Computed values

Compound  Symmetry  Case  measured  Functional  Remark  Result
monoclinic AlGa2In2P5  Cm  neutral phosphorus antisite on the gallium site (site 1 of 2), supercell size: 30 atoms  -  PBE0@PBE  -  calculated widest gap near the Fermi level 1.187 eV; calculated gap between filled and empty levels 1.187 eV
monoclinic yttrium orthotantalate  P21  neutral vacancy on the yttrium sublattice, supercell size: 24 atoms  undoped YTaO4 (phase not stated): optical gap = 5.2 eV (luminescence excitation spectrum)  HSE06@PBE  -  calculated widest gap near the Fermi level 3.165 eV; calculated gap between filled and empty levels 1.572 eV
ferroelectric orthorhombic hafnium(IV) oxide  -  -  HfO2 (phase not stated): band gap = 5.68 eV (approximate value)  PBEsol  -  calculated widest gap near the Fermi level 4.327 eV; calculated gap between filled and empty levels 4.327 eV
trigonal AlCu2InO4  P-3m1  -  -  HSEsol  -  calculated widest gap near the Fermi level 2.181 eV; calculated gap between filled and empty levels 2.181 eV
orthorhombic H2LiN  Fddd  substitutional silicon on the nitrogen site, doped with 25% silicon  -  HSE06  doubtful  calculated widest gap near the Fermi level 1.560 eV
CsCl-type potassium iodide  -  substitutional tellurium on the iodine site, substituted fraction x = 1/16  undoped KI (Fm-3m): band gap = 6.3 eV  PBEsol  -  calculated widest gap near the Fermi level 2.757 eV; calculated gap between filled and empty levels 0.000 eV
tetragonal HfO8TiZr2  I-42m  neutral hafnium interstitial, supercell size: 24 atoms  -  HSE06  -  calculated widest gap near the Fermi level 3.250 eV; calculated gap between filled and empty levels 0.423 eV
trigonal Ga3InN4  P3m1  -  Ga3InN4 (alloy, P63mc): band gap = 2.55 eV (film, 105 nm, 295 K, optical transmission)  HSE06  -  calculated widest gap near the Fermi level 1.888 eV; calculated gap between filled and empty levels 1.888 eV
cuprite (red copper oxide)  -  neutral vacancy on the oxygen sublattice, supercell size: 24 atoms  undoped Cu2O (cubic, Pn-3m): band gap = 2.17 eV (298 K)  PBE0  -  calculated widest gap near the Fermi level 2.929 eV; calculated gap between filled and empty levels 2.929 eV
gallium monotelluride  -  neutral gallium antisite on the tellurium site in a sheet, supercell size: 36 atoms  -  PW91  -  calculated widest gap near the Fermi level 0.875 eV; calculated gap between filled and empty levels 0.000 eV
tetragonal SeTeZn2  P-4m2  substitutional antimony on the tellurium site, doped with 25% antimony  undoped ZnSe0.5Te0.5 (alloy, F-43m): band gap = 2.3 eV  PBEsol  -  calculated widest gap near the Fermi level 0.454 eV; calculated gap between filled and empty levels 0.000 eV
tetragonal As3GaIn2  I-4m2  neutral arsenic interstitial, supercell size: 30 atoms  -  r2SCAN  -  calculated widest gap near the Fermi level 0.556 eV; calculated gap between filled and empty levels 0.000 eV
monoclinic N8TiY7  Cm  two widely spaced dopants  -  r2SCAN  -  calculated widest gap near the Fermi level 0.503 eV; calculated gap between filled and empty levels 0.000 eV
rhombohedral MgO6Si2Zn  R3  substitutional vanadium on the silicon site (site 1 of 2), doped with 12.5% vanadium  -  HSE03  doubtful  calculated widest gap near the Fermi level 2.946 eV
Al4TeSeS2  P3m1  Ge substituting for Al (site 3 of 4), 1 in 16  -  LDA  -  calculated widest gap near the Fermi level 0.419 eV; calculated gap between filled and empty levels 0.000 eV
monoclinic Mg7O8Zn  P2/m  substitutional arsenic on the oxygen site (site 4 of 4), substituted fraction x = 1/16  -  PBEsol  -  calculated widest gap near the Fermi level 0.971 eV; calculated gap between filled and empty levels 0.000 eV